First-principles data

Compound	Symmetry	System	Theory	Result	measured
SbAs	P63mc	-	HSE06+D3	atomic volume 32.8 Å³/atom	SbAs (R-3m): volume = 25.35 Å³/atom (diffraction)
gold chromium selenide (AuCrSe4)	P2/m	-	r2SCAN meta-GGA	volumetric mass density 6.89 g/cc; energy above the lowest-energy combination of other phases -15 meV/atom; energy of cohesion 3.24 eV atom⁻¹	-
Mo-Ni-Zn compound MoNiZn	F-43m	-	r2SCAN meta-GGA	net magnetic moment μ 0.00 μ_B/atom	-
manganese palladium telluride (MnPd2Te)	Fm-3m	-	r2SCAN meta-GGA	formation energy per atom -0.29 eV atom⁻¹	-
Cs-Ga compound CsGa7	R-3m	-	r²SCAN+rVV10	calculated band gap 0.00 eV	-
cesium silver palladium iodide (Cs2AgPdI5)	P4/mmm	start: HSE06	GW (G0W0 from HSE06)	calculated band gap 1.34 eV	-
Au2S (gold(I) sulfide)	Pn-3m	-	r²SCAN+rVV10	formation energy per atom -0.03 eV atom⁻¹	-
NOF3 (trifluoramine oxide)	Cc	-	r²SCAN+D4	net magnetic moment μ 0.00 μ_B/atom	-
Pd2Sr2GeP	P-6m2	wavelength: 633, thickness: 10	DFT (PBEsol)	CIELAB yellow-blue coordinate b* 13; CIE 1976 a,b chroma 13; integrated solar absorptance A_sol of an optically flat surface 41 %; light transmittance τ_v of a layer of thickness 10 nm under daylight illumination 53 %; width of the hyperbolic energy window 0.98 eV; difference in %R between polarizations (λ = 633 nm) 41 points	-
zirconium molybdenum telluride (Zr6MoTe2)	P-62m	wavelength: 633, thickness: 10	DFT (PBEsol)	lowest plasma energy ħω_p over all polarisations 2.38 eV; principal plasma energy ratio ħω_p,mid/ħω_p,max 0.56; reflectance R at λ = 633 nm 59 %; LSPR quality factor −ε′/ε″ (λ = 633 nm) 0.09; CIELAB lightness 79; CIELAB red–green component 0.00	-
Ca3Hg4Te	R-3m	-	r2SCAN meta-GGA	calculated band gap 0.00 eV	-
potassium silver arsenide (K3Ag3As2)	R-3m	-	an independent-particle absorption spectrum (r²SCAN, shifted to HSE06's gap)	absorption onset (α = 1 μm⁻¹) 1.73 eV; electronic contribution to the relative permittivity at the independent-particle level 7.67; spread of the absorption onset energy E_onset between polarisations 0.79 eV; calculated absorption onset relative to the band gap 0.01 eV	-
AlLuCO	P6_3mc	-	HSE06 hybrid DFT	calculated direct band gap 3.36 eV	-
Li-Mn-Bi compound LiMnBi	P4/nmm	-	HSE06 hybrid DFT	calculated band gap 1.18 eV	-
sodium titanium nitride (Na5TiN3)	P-62m	-	r2SCAN meta-GGA	atomic volume 16.1 Å³/atom	-
Nb-V compound Nb6V7	R-3m	-	PBE, from the Fermi surface	average plasma frequency ω_p 2.62 eV	-
TaSbO4	P21/c	-	r2SCAN meta-GGA	net magnetic moment μ 0.00 μ_B/atom	-
BaAuSi	P-6m2	-	r2SCAN meta-GGA	net magnetic moment μ 0.00 μ_B/atom	-
InBi (indium bismuthide)	P4/nmm	-	r2SCAN meta-GGA	atomic volume 31.6 Å³/atom	volume = 29.88 Å³/atom (diffraction)
K-Sr-Hg compound KSrHg2	P4/mmm	-	isotropic Eliashberg theory in PBEsol	isotropic Eliashberg T_c 1.7 K	-
lithium thallium cadmium oxide (LiTlCdO3)	Pmn2_1	-	r2SCAN meta-GGA	net magnetic moment μ 0.00 μ_B/atom	-
MnF4 (manganese tetrafluoride)	I-42d	temperature: 300	r²SCAN+U	four-phonon contribution to the total scattering rate of heat-carrying phonons at 300 K (BTE, r2SCAN+U) 44 %; Λ_50 (r2SCAN+U phonon BTE, 300 K) 11.7 nm	-
potassium molybdenum oxide (K2Mo4O13)	P6	-	r2SCAN meta-GGA	electronic part of the relative permittivity (ε_el) 4.44; min. optical phonon freq. (Γ point) 13 cm^-1; maximum zone-center phonon frequency with LO-TO splitting 960 cm^-1; average frequency of the IR-active modes 91 cm^-1	-
TiTa6W	Pm-3	-	r²SCAN+rVV10	net magnetic moment μ 0.00 μ_B/atom	-